Simulation summary

According to rigid-ion Morse (force field), rock-salt magnesia (under biaxial strain of -1% in the (111) plane) has a volume of 9.4 Å³/atom. When unstrained MgO (Fm-3m) is measured, the volume is 9.33 Å³/atom (diffraction).

At the DFT (LDA) level, tetragonal PbSiGe2 in P-4m2, no. 115 shows a volume of 25.2 Å³/atom.

According to PBE+D3(BJ), B1 potassium hydride has a volume of 21.9 Å³/atom. Experiment gives it a volume of 23.15 Å³/atom (diffraction).

At the RPBE level, PdTe2 in P-3m1 (+2.4% biaxial strain in the (0001) plane) shows a volume of 26.5 Å³/atom. Experimentally, unstrained PdTe2 (P-3m1) has a volume of 23.90 Å³/atom (113 K, diffraction).

At the PBE+D3(BJ) level, rock-salt calcium monotelluride in Fm-3m, no. 225 shows a volume of 31.0 Å³/atom. Experimentally, it has a volume of 31.93 Å³/atom (diffraction).

At the PET-OMat-S (machine-learned potential) level, TaRuRhTi in P4mm shows a volume of 15.4 Å³/atom.

According to SevenNet-l3i5 (machine-learned potential), cubic boron nitride (BN) in F-43m, no. 216 (under biaxial strain of -2% in the (001) plane) has a volume of 5.8 Å³/atom. As measured, unstrained BN (F-43m) has a volume of 5.91 Å³/atom (diffraction).

At the DFT-PBE level, trigonal HfSiC2 in P3m1, no. 156 shows a volume of 13.4 Å³/atom.

According to PBE+D3(BJ), orthorhombic silicon(IV) sulfide (under biaxial strain of -2.4% in the (100) plane) has a volume of 22.8 Å³/atom. In experiments on unstrained SiS2 (Ibam), the volume is 24.65 Å³/atom (diffraction).

At the DFT-PBEsol level, Na in P63/mmc (remark: doubtful) shows a volume of 35.5 Å³/atom. As measured, it has a volume of 37.81 Å³/atom (5 K, diffraction).

According to DFT-PBEsol, cubic perovskite barium tin oxide has a volume of 14.1 Å³/atom. Experimentally, BaSnO3 (Pm-3m) has a volume of 13.87 Å³/atom (diffraction).

At the rSCAN level, zinc-blende AlP in F-43m (at 8 GPa) shows a volume of 18.9 Å³/atom.

At the PBE+D4 level, α-calcium metal shows a volume of 41.6 Å³/atom. In the lab, Ca (Fm-3m) shows a volume of 43.34 Å³/atom (diffraction).

According to DFT-PBEsol, cubic Mg8Pb3Ge in Pm-3m, no. 221 has a volume of 25.2 Å³/atom.

At the PET-OMAD-S (machine-learned potential) level, layered LiCoO2 in R-3m shows a volume of 7.9 Å³/atom. In the lab, it shows a volume of 8.06 Å³/atom (diffraction).

At the DFT-PBE level, TiF2 in Fm-3m shows a volume of 11.6 Å³/atom. Measurements on it find a volume of 11.42 Å³/atom (diffraction).

At the DFT-PBE level, zinc-blende gallium(III) arsenide shows a volume of 23.8 Å³/atom. In experiments on GaAs (F-43m), the volume is 22.59 Å³/atom (diffraction).

At the PET-OMAD-S (machine-learned potential) level, cubic CsK3I4 in Pm-3m, no. 221 shows a volume of 47.0 Å³/atom.

At the revTPSS level, MgAgSb in F-43m shows a volume of 22.8 Å³/atom. As measured, MgAgSb (I-4c2) has a volume of 22.27 Å³/atom (diffraction).

At the PET-OMat-S+D3(BJ) (machine-learned potential) level, tetragonal InAl2PAs2 in I-4m2, no. 119 shows a volume of 23.6 Å³/atom.

According to DFT-PBEsol, zinc-blende ZnS in F-43m has a volume of 19.2 Å³/atom. When ZnS (F-43m) is measured, the volume is 19.84 Å³/atom (diffraction).

According to DFT (LDA), L12 scandium trialuminide in Pm-3m, no. 221 (at 5 GPa) has a volume of 15.5 Å³/atom.

At the EAM (force field) level, cubic niobium metal (Nb) in Im-3m, no. 229 (under biaxial strain of +1.5% in the (001) plane) shows a volume of 18.4 Å³/atom. As measured, unstrained Nb (Im-3m) has a volume of 18.07 Å³/atom (diffraction).

At the SCAN level, tetragonal ScTiN2 in P4/mmm, no. 123 shows a volume of 10.4 Å³/atom.